Simulation summary

compound, symmetry, system, method, remark, result, measured
Cs2AgIrCl6, Fm-3m, -, SevenNet-l3i5 (machine-learned potential), -, longitudinal speed of sound in a polycrystal 2.987 km/s; transverse speed of sound in a polycrystal 1.408 km/s; elastic Debye temperature 155.7 K, -
CoPtPd2Si5, P3m1, +1.5% uniaxial strain along [0001], HSEsol+SOC, -, calculated band gap 0.00 eV, -
BaTiP2, R-3m, -, PET-OMat-S (machine-learned potential), -, volume 23.0 Å³ per atom, -
C2H5N11O2, P-1, at 3 GPa, r2SCAN+D3(BJ), -, volume 9.0 Å³ per atom, "C2H5N11O2 (P-1) at ambient pressure: volume = 10.44 Å³/atom (153 K, diffraction)"
CoNi4Fe3, I4/mmm, -, rev-vdW-DF2, doubtful, magnetic moment 1.48 μB per atom, -
PdSiS4, P2/m, -, LDA, -, formation energy -0.69 eV per atom, -
Pb2FeTaO6 (lead iron tantalate), P4/mmm, "-3.6% biaxial strain in the (110) plane, other dimensions held", OFR2, not the ground state, density of states within about 0.2 eV of the Fermi level 0.235 states/eV per atom; spin polarisation near the Fermi level -40.42 %; largest spin moment on one atom 2.479 μB, "unstrained Pb2FeTaO6 (alloy, R3m): ordered moment = 3.08 μB (for Fe, 10 K, neutron powder diffraction)"
NaHSe (sodium hydrogen selenide), P21/m, +2.25% shear strain between [001] and [010], r²SCAN, -, electron effective mass 0.30 electron masses, -
K4ThO4, C2/m, -, HSE, -, calculated smallest direct gap 2.702 eV; shear modulus (Hill average) 17.26 GPa; Young's modulus (Hill average) 43.54 GPa; Poisson's ratio (Hill average) 0.261; longitudinal speed of sound in a polycrystal 3.670 km/s; transverse speed of sound in a polycrystal 2.087 km/s, -
TiAsTe4, P2/m, -, r2SCAN+D3(BJ), -, reflectance at 589 nm 38.65 %; refractive index at 589 nm 2.984; extinction coefficient at 589 nm 1.893; refractive index at 193 nm 1.035; extinction coefficient at 193 nm 1.143, -
InGa2Sc3N6, Amm2, -2% biaxial strain in the (001) plane, r²SCAN, -, volume 12.6 Å³ per atom, -
TlNbO4, P2/c, on the lattice of InNbO4, LMBJ, -, calculated band gap 3.62 eV, -
InSb (indium antimonide), Cmcm, -, HSE, doubtful: it includes the strain energy of another functional's geometry, energy relative to the C2/m structure -141.9 meV/atom, -
TaW2Mo5, P42/mmc, -, PET-OMat-S (machine-learned potential), -, transverse speed of sound in a polycrystal 2.952 km/s; elastic Debye temperature 388.6 K, -
Rh2AlInO8, P-1, -, LDA, -, density of states within about 0.4 eV of the Fermi level 0.574 states/eV per atom, -
Y2InAlN4, C2/m, -, r²SCAN, -, bulk modulus 184 GPa, -
Ca2LaPO6, P21/c, -, MACE-MPA-0 (machine-learned potential), -, formation energy -2.85 eV per atom, -
Sn4FeAl2O, P-3m1, -, GGA-PBEsol, -, calculated band gap 0.00 eV, -
SrZrSb, I4/mmm, "+3.6% biaxial strain in the (001) plane, other dimensions held", MACE-MPA-0 (machine-learned potential), -, "energy relative to the unstrained cell 26.57 meV/atom; mean in-plane stress, positive in tension 3.618 GPa", -
Xe, Fm-3m, at 8 GPa, PBEsol+D3, -, hole mass (harmonic mean over directions) 0.608 m_e, -
Mo2Cr3C2, C2/m, +1.2% uniaxial strain along [100], HSE, -, volume 10.2 Å³ per atom, -
Si3As4, P-43m, "-4.5% uniaxial strain along [111], other dimensions held", PBE0, -, calculated band gap 1.32 eV, -
Sr2Pd3ZnGa4, P-4m2, -, GGA-PBEsol, without LO-TO splitting, highest zone-center phonon 198 cm⁻¹, -
Hf2NbVO8F2, Cm, -, r²SCAN, -, calculated smallest direct gap 3.533 eV, -
SrCa2Pt9, R-3m, -, GGA-PBEsol, -, volume 18.2 Å³ per atom, -
Cs2NaNF6, Fm-3m, at 9 GPa, r²SCAN, -, volume 13.6 Å³ per atom, -
FeRu3, I4/mmm, -, SevenNet-l3i5 (machine-learned potential), not the ground state, elastic constant C44 130.2 GPa; Poisson's ratio (Hill average) 0.365; longitudinal speed of sound in a polycrystal 5.822 km/s; transverse speed of sound in a polycrystal 2.685 km/s; elastic Debye temperature 381.2 K, -
V2Sn2S7Se, P3m1, on the lattice of Nb2Sn2S7Se, r2SCAN+rVV10, -, mean distance to the nearest neighbour 2.490 Å; mean distance from the V site to its 6 nearest neighbours 2.455 Å, -
YCr2Si2, I4/mmm, -, HSE, -, calculated band gap 0.00 eV, -
CaPt2GaPb, P4/nmm, -2.4% biaxial strain in the (001) plane, optB88-vdW, -, density of states within about 0.2 eV of the Fermi level 0.460 states/eV per atom, -
HfRu2NiGe2, P-4m2, -, GGA-PBEsol, -, density of states within about 0.2 eV of the Fermi level 0.405 states/eV per atom, -
ordered CuTe0.5S0.5, Cmc21, on the lattice of Ag2TeS, vdW-DF-cx, "doubtful: a control may not isolate what it is meant to, or may not be quite as described", density of states within about 0.2 eV of the Fermi level 0.235 states/eV per atom, -